First-principles data

| Formula | Space group | Method | Remark | Longitudinal acoustic velocity (polycrystalline average) [km s⁻¹] | Transverse sound velocity v_t of the polycrystalline aggregate [km s⁻¹] | θ_D^el [K] | experimental value |
|---|---|---|---|---|---|---|---|
| monoclinic AgCu₂Rh | P2/m, No. 10 | PBEsol | - | 4.995 | 2.425 | 341.5 | - |
| zincblende CdS | F4̄3m, No. 216 | Stillinger-Weber (force field) | - | 4.913 | 2.937 | 331.6 | CdS (P63mc): transverse speed of sound = 1.8 km/s (300 K); CdS (wurtzite, P63mc): longitudinal speed of sound = 4.24 km/s, Debye temperature = 219 K (0 K) |
| orthorhombic Bi₂BrIO₂ | Pmn2₁, No. 31 | PBEsol | - | 2.686 | 1.474 | 171.3 | - |
| cubic ordered Ta₀.₅Nb₀.₅ | Pm3̄m, No. 221 | SevenNet-l3i5 (machine-learned potential) | - | 4.002 | 0.917 | 118.3 | Ta0.5Nb0.5 (alloy, Im-3m): Debye temperature = 261 K |
| Zn3CdS3Se | Amm2 | PBE | - | 4.597 | 2.400 | 283.6 | - |
| TaNb3 | Fm-3m | PBE | - | 4.682 | 1.966 | 251.8 | - |
| rocksalt TeZn | - | PET-MAD-S 1.6 (machine-learned potential) | - | 3.791 | 2.159 | 249.3 | TeZn (F-43m): longitudinal speed of sound = 3.8 km/s (298 K); TeZn (zincblende, F-43m): Debye temperature = 223 K (from elastic constants, low-temperature limit) |
| diamond (C) | - | MEAM (force field) | - | 15.33 | 9.064 | 1681 | longitudinal speed of sound = 17.5 km/s (diamond), transverse speed of sound = 12.35 km/s (295 K, Voigt-Reuss-Hill average of measured elastic constants), Debye temperature = 2230 K (diamond, low-temperature value) |
| cubic AgLuOsY | F4̄3m, No. 216 | PET-MAD-S 1.6 (machine-learned potential) | - | 3.550 | 1.749 | 213.0 | - |
| Si | - | LDA | - | 8.801 | 5.258 | 642.9 | longitudinal speed of sound = 8.4 km/s (298 K), transverse speed of sound = 5.32 km/s (298 K, quasi-isotropic), Debye temperature = 645 K (diamond, 300 K) |
| cubic Ag₃Na₅Se₄ | P4̄3m, No. 215 | PBEsol | - | 3.821 | 2.001 | 234.2 | - |
| monoclinic Al₅As₇Ga₃P | Cm, No. 8 | GFN1-xTB (tight binding) | - | 4.983 | 2.678 | 315.9 | - |
| rhombohedral Al₃As₃GaSb | R3m, No. 160 | r2SCAN | - | 5.420 | 3.132 | 356.9 | - |
| cubic ordered CuBr₀.₂₅Cl₀.₇₅ | P4̄3m, No. 215 | r2SCAN | - | 3.868 | 1.485 | 184.6 | - |
| trigonal GeSi₆Sn₅ | P31m, No. 157 | GFN1-xTB (tight binding) | - | 4.878 | 2.361 | 265.6 | - |
| galena (PbS) | Fm3̄m, No. 225 | rev-vdW-DF2 | - | 3.582 | 2.045 | 223.4 | longitudinal speed of sound = 3.77 km/s (galena, mean value for mineral), transverse speed of sound = 1900 m/s (300 K, ultrasonic pulse-echo), Debye temperature = 228 K |
| zinc-blende InSb | F-43m | PBE | doubtful | 3.331 | 1.757 | 175.7 | longitudinal speed of sound = 3.4 km/s, transverse speed of sound = 1.91 km/s (293 K), Debye temperature = 204 K (sphalerite, 300 K) |
| monoclinic Al₃As₄GaIn₂Sb₂ | C2, No. 5 | PET-OMAD-S+D3(BJ) (machine-learned potential) | - | 4.370 | 2.283 | 257.8 | - |
| InGa2Al3P6 | Cm | PET-MAD-S 1.6 (machine-learned potential) | - | 6.319 | 3.612 | 431.7 | - |
| cubic BaO₃Zr | Pm3̄m, No. 221 | rigid-ion Morse (force field) | - | 7.170 | 4.096 | 552.2 | Debye temperature = 544 K (from elastic constants, ultrasonic pulse echo) |
| K2Y2S3O | Pm | PBEsol | - | 4.930 | 2.895 | 334.5 | - |
| Li3NbTeS3 | R3m | PBE | - | 2.812 | 1.623 | 172.2 | - |
| rhombohedral Ga₃InP₃Sb | R3m, No. 160 | MACE-MPA-0 (machine-learned potential) | - | 4.913 | 2.695 | 308.4 | - |
| antifluorite K₂Se | Fm3̄m, No. 225 | PET-OMat-S+D3(BJ) (machine-learned potential) | - | 3.489 | 1.660 | 167.1 | - |